{"compound": "PbHf2ZrO7", "space_group": "P2_1/m", "method": "r2SCAN", "cell volume per atom [Å^3/atom]": 14.5}
{"compound": "Y2Ni3InGe4", "space_group": "P-4m2", "method": "PBEsol", "cell volume per atom [Å^3/atom]": 16.8}
{"compound": "YAuAl", "space_group": "Pnma", "method": "PBEsol", "cell volume per atom [Å^3/atom]": 20.2}
{"compound": "InGa2Al2P5", "space_group": "Cm", "method": "PBEsol", "cell volume per atom [Å^3/atom]": 21.2}
{"compound": "RbMoBr6", "space_group": "R-3m", "method": "r2SCAN", "cell volume per atom [Å^3/atom]": 33.4}
{"compound": "Rb2In2Se3S", "space_group": "Pm", "method": "PBEsol", "cell volume per atom [Å^3/atom]": 27.4}
{"compound": "PuBr3", "space_group": "Cmcm", "method": "optPBE-vdW", "cell volume per atom [Å^3/atom]": 30.8}
{"compound": "MgFe2", "space_group": "P63/mmc", "method": "EAM (force field)", "cell volume per atom [Å^3/atom]": 15.2}
{"compound": "HfGaAl2", "space_group": "Fmmm", "method": "r2SCAN", "cell volume per atom [Å^3/atom]": 17.0}
{"compound": "SrYAuSe3", "space_group": "P2_1/m", "method": "PET-OMAD-S (machine-learned potential)", "cell volume per atom [Å^3/atom]": 25.1}
{"compound": "MnAgIn2Se2S2", "space_group": "Fmm2", "method": "MACE-MPA-0 (machine-learned potential)", "cell volume per atom [Å^3/atom]": 26.9}
{"compound": "LaBrI2", "space_group": "P21/m", "method": "PBEsol", "cell volume per atom [Å^3/atom]": 35.0}
{"compound": "MgAg3ZnGa", "space_group": "P21/m", "method": "PBEsol", "cell volume per atom [Å^3/atom]": 16.6}
{"compound": "Sr5N2S2", "space_group": "C2/m", "method": "r2SCAN", "cell volume per atom [Å^3/atom]": 25.2}
{"compound": "Ir4MgCd2Si", "space_group": "Amm2", "method": "r2SCAN", "cell volume per atom [Å^3/atom]": 15.1}
{"compound": "Ca4InSnGe4", "space_group": "P4/m", "method": "SevenNet-l3i5 (machine-learned potential)", "cell volume per atom [Å^3/atom]": 24.6}
{"compound": "InSb2", "space_group": "P6/mmm", "method": "PET-OMat-S (machine-learned potential)", "cell volume per atom [Å^3/atom]": 28.6}
{"compound": "Cu2MgZnP4O14", "space_group": "C2", "method": "HSE06", "cell volume per atom [Å^3/atom]": 10.9}
{"compound": "Fe5Pt4", "space_group": "I4/mmm", "method": "EAM (force field)", "cell volume per atom [Å^3/atom]": 12.6}
{"compound": "VIr2Se6", "space_group": "C2/m", "method": "SevenNet-0 (machine-learned potential)", "cell volume per atom [Å^3/atom]": 19.7}
{"compound": "LiCrGe2O6", "space_group": "C2/c", "method": "HSE06", "cell volume per atom [Å^3/atom]": 11.2, "expt.": "LiCrGe2O6 (P21/c): volume = 10.79 Å³/atom (295 K, diffraction)"}
{"compound": "CaPS3", "space_group": "C2/m", "method": "rev-vdW-DF2", "cell volume per atom [Å^3/atom]": 24.0}
{"compound": "Ti4FeRh", "space_group": "P4/mmm", "method": "SevenNet-0 (machine-learned potential)", "cell volume per atom [Å^3/atom]": 15.0}
{"compound": "Ir5Rh4Co", "space_group": "P4/mmm", "method": "r2SCAN", "remark": "doubtful", "cell volume per atom [Å^3/atom]": 13.7}